First-principles data

[PET-OMat-S (machine-learned potential)] InN7Sc3Y3 (R3m), +0.75% (0001) biaxial strain: V/N = 13.2 Å³/atom
[GFN1-xTB (tight binding)] Mo2NbS8W (P-6m2), under 1 GPa: V/N = 16.9 Å³/atom
[CHGNet 0.3.0 (machine-learned potential)] Si4GeC3 (P-43m): V/N = 12.7 Å³/atom
[SevenNet-l3i5 (machine-learned potential)] HgSe3Te2Zn4 (R3m): V/N = 27.3 Å³/atom
[PET-OMat-S (machine-learned potential)] BaCuF4 (Cmc21), -1% uniaxial strain along [100]: V/N = 15.2 Å³/atom [experimental value: unstrained BaCuF4 (Cmc21): volume = 14.46 Å³/atom (diffraction)]
[PBEsol] AlAs3Ga3Sb (Pm): V/N = 24.2 Å³/atom
[Stillinger-Weber (force field)] HgSe2Te2Zn3 (P3m1), +3% (0001) biaxial strain: V/N = 27.4 Å³/atom
[PET-OMat-S (machine-learned potential)] AuCu5Sn6 (C2/m), +1.5% (010) biaxial strain: V/N = 20.5 Å³/atom
[MACE-MPA-0 (machine-learned potential)] B3 MgS: V/N = 23.2 Å³/atom [experimental value: MgS (Fm-3m): volume = 17.61 Å³/atom (diffraction)]
[PBE] O4SiTi (R3m): V/N = 20.8 Å³/atom
[EAM (force field)] Co2Ni (P4/nmm): V/N = 11.1 Å³/atom
[GFN1-xTB (tight binding)] ordered AlP0.75Sb0.25 (Cm): V/N = 22.0 Å³/atom
[SevenNet-l3i5 (machine-learned potential)] MgO3Zn2 (P3m1), +0.75% (0001) biaxial strain: V/N = 12.4 Å³/atom
[r²SCAN] L12 NbRu3: V/N = 14.5 Å³/atom
[PET-OMat-S (machine-learned potential)] fluorite-type Ga2Pt: V/N = 18.2 Å³/atom [experimental value: volume = 17.21 Å³/atom (diffraction)]
[PBE+U] EuF8Gd2 (C2/m): V/N = 14.3 Å³/atom
[rev-vdW-DF2] kochkarite (Bi4PbTe7), under 4 GPa: V/N = 31.8 Å³/atom
[MACE-MPA-0+D3(BJ) (machine-learned potential)] BiS2 (C2/m): V/N = 23.1 Å³/atom
[r²SCAN] Ta2W2CN (P2/m), -1.5% uniaxial strain along [100]: V/N = 12.9 Å³/atom
[PET-MAD-S 1.6 (machine-learned potential)] spinel Hf3N4: V/N = 13.1 Å³/atom [experimental value: Hf3N4 (I-43d): volume = 10.75 Å³/atom (diffraction)]
[PBE+D3(BJ)] ordered InSe0.875S0.125 (P3m1): V/N = 28.9 Å³/atom
[PBE] Be10ZnCdO12 (P1): V/N = 8.1 Å³/atom
[PBEsol] In2NV3 (P4_132): V/N = 13.6 Å³/atom
[PBEsol] C14 TaCo2 (P63/mmc): V/N = 12.3 Å³/atom [experimental value: TaCo2 (Fd-3m): volume = 12.59 Å³/atom (diffraction)]